{"compound": "Bi4STe4Se", "space_group": "Cm", "method": "rev-vdW-DF2", "volume [Å³/atom]": 32.4}
{"compound": "ZnCo₂Si", "space_group": "Cmmm", "method": "DFT (PBEsol)", "remark": "doubtful: it relaxed to a cell whose proportions differ from the given one's by over 8%", "volume [Å³/atom]": 10.8}
{"compound": "ErCsS₂", "space_group": "R-3m", "method": "MACE-MPA-0 (machine-learned potential)", "volume [Å³/atom]": 28.9}
{"compound": "LaHS₂", "space_group": "P2₁/m", "method": "DFT (PBEsol)", "volume [Å³/atom]": 21.4}
{"compound": "PtRh₂", "space_group": "P-3m1", "method": "optB86b-vdW", "volume [Å³/atom]": 14.3}
{"compound": "VMgO₃", "space_group": "Cmcm", "method": "r2SCAN meta-GGA", "volume [Å³/atom]": 13.9, "experiment": "VMgO3 (Cmmm): volume 13.88 Å³/atom (diffraction)"}
{"compound": "Cr₂V₅Ti", "space_group": "I4/mmm", "method": "PET-OMat-S (machine-learned potential)", "volume [Å³/atom]": 13.3}
{"compound": "RhZr₈", "space_group": "I4/mmm", "method": "r²SCAN+SOC", "volume [Å³/atom]": 21.6}